Simulation summary

CaAuAs in P-62m was studied in GGA-PBEsol, where its calculated density equals 8.451 g/cm³, its average nearest-neighbor distance ⟨d_NN⟩ equals 2.762 Å, its unit cell dimension a equals 7.087 Å, its c lattice constant equals 4.228 Å and its shortest Au nearest-neighbor distance equals 2.668 Å.
Measurements on unstrained HfS2 (P-3m1) find a band gap of 2.06 eV (20 K, transmittance and thermoreflectance). Within DFT-LDA, 1T-HfS2 in P-3m1 (+2% uniaxial strain along [1-100]) is found to have a calculated VBM–CBM gap of 0.58 eV.
BaBi2ZrO6 in R-3 was studied in r2SCAN meta-GGA, where its volume per atom equals 17.6 Å3/atom.
Ba2IrO4 in I4/mmm (+3.6% [100]/[001] shear strain) was studied in optB88-vdW, where its D(E) averaged from about 0.2 eV below to about 0.2 eV above E_F equals 0.565 states/eV per atom, its elastic strain energy equals 3.024 meV/atom and its σ_shear equals 1.639 GPa.
Within GGA-PBEsol, YSbV2O8 in P2 is found to have a Debye temperature from elastic constants of 298.0 K.
Within r2SCAN meta-GGA, CdMg2SO2 in Cm (remark: doubtful) is found to have a relative permittivity ε_r (electronic contribution, averaged over directions) of 4.128 and a n_avg (long-wavelength limit, mean over directions) of 2.032.
ordered K0.5Na0.5AgSe in P-3m1 was studied in MS-PBEl, where its E_form equals -0.64 eV/atom.
Within PBEsol+DMFT, CaPdNiP2 in I-4m2 (+1.2% uniaxial strain along [001]) is found to have a long-time d-shell moment in the paramagnet (maximum over sites) of 0.103 μ_B, a largest instantaneous d-shell moment m_inst of 0.973 μ_B and a quasiparticle mass renormalization of 1.246.
cubic perovskite RbZnF3 in Pm-3m was studied in GGA-PBEsol, where its wavenumber of the lowest-lying optical phonon at the Brillouin zone centre (negative if imaginary) equals 116.4 1/cm, its mean κ_lat (T = 300 K) equals 2.857 W/(m·K) and its lattice thermal conductivity (κ_xx + κ_yy + κ_zz)/3 at 300 K with one isotope per element equals 2.871 W/(m·K).
Within GGA-PBEsol, TaNb5N6 in P-62m is found to have an electrical resistivity at 300 K of 18.2 μΩ·cm.
Within AM05, RbNaTeBr4Cl2 in C2 (remark: doubtful: it includes the strain energy of another functional's geometry) is found to have an E_form of -1.08 eV/atom.
Within DFT-LDA, ordered In0.5Al0.25Ga0.25Te in Cm is found to have a volume per atom of 28.3 Å3/atom.